Calculations on NaBaGe in Cmcm (pH: 7) with a Pourbaix diagram (r²SCAN, with tabulated energies of ions and oxides) yield a Pourbaix decomposition energy at pH 7 and 1.23 V of 5.26 eV atom⁻¹, a mole fraction of constituent elements other than O and H leached or evolved as gas at 1.23 V, pH 7 of 100 % and a volume ratio of oxygen-containing solid products to the parent phase at pH 7 and 1.23 V of 0.0. Calculations on PbO2 in Pnma (pH: 7) with a Pourbaix diagram (r²SCAN, with tabulated energies of ions and oxides) yield a Pourbaix decomposition energy at pH 7 and 1.23 V of 0.06 eV atom⁻¹, a mole fraction of constituent elements other than O and H leached or evolved as gas at 1.23 V, pH 7 of 100 % and a volume ratio of oxygen-containing solid products to the parent phase at pH 7 and 1.23 V of 0.0. With a Pourbaix diagram (r²SCAN, with tabulated energies of ions and oxides), we obtain for Hf6N in P-31m (pH: 7) a Pourbaix decomposition energy at pH 7 and 1.23 V of 9.21 eV atom⁻¹, a mole fraction of constituent elements other than O and H leached or evolved as gas at 1.23 V, pH 7 of 14 % and a volume ratio of oxygen-containing solid products to the parent phase at pH 7 and 1.23 V of 1.5. Calculations on hexagonal La2O3 in P-3m1 (pH: 7) with a Pourbaix diagram (r²SCAN, with tabulated energies of ions and oxides) yield a Pourbaix decomposition energy at pH 7 and 1.23 V of 0.43 eV atom⁻¹, a mole fraction of constituent elements other than O and H leached or evolved as gas at 1.23 V, pH 7 of 100 % and a volume ratio of oxygen-containing solid products to the parent phase at pH 7 and 1.23 V of 0.0. With a Pourbaix diagram (r²SCAN, with tabulated energies of ions and oxides), we obtain for BaBi2O6 in P-31m (pH: 7) a Pourbaix decomposition energy at pH 7 and 1.23 V of 0.14 eV atom⁻¹, a mole fraction of constituent elements other than O and H leached or evolved as gas at 1.23 V, pH 7 of 33 % and a volume ratio of oxygen-containing solid products to the parent phase at pH 7 and 1.23 V of 0.5. With a Pourbaix diagram (r²SCAN, with tabulated energies of ions and oxides), we obtain for In<sub>2</sub>WO<sub>6</sub> in P2<sub>1</sub>2<sub>1</sub>2<sub>1</sub>, no. 19 (pH: 7) a Pourbaix decomposition energy at pH 7 and 1.23 V of 0.06 eV atom⁻¹, a mole fraction of constituent elements other than O and H leached or evolved as gas at 1.23 V, pH 7 of 33 % and a volume ratio of oxygen-containing solid products to the parent phase at pH 7 and 1.23 V of 1.1. With a Pourbaix diagram (r²SCAN, with tabulated energies of ions and oxides), we obtain for NdCo2B2 in I4/mmm (pH: 7) a Pourbaix decomposition energy at pH 7 and 1.23 V of 5.29 eV atom⁻¹, a mole fraction of constituent elements other than O and H leached or evolved as gas at 1.23 V, pH 7 of 60 % and a volume ratio of oxygen-containing solid products to the parent phase at pH 7 and 1.23 V of 1.0.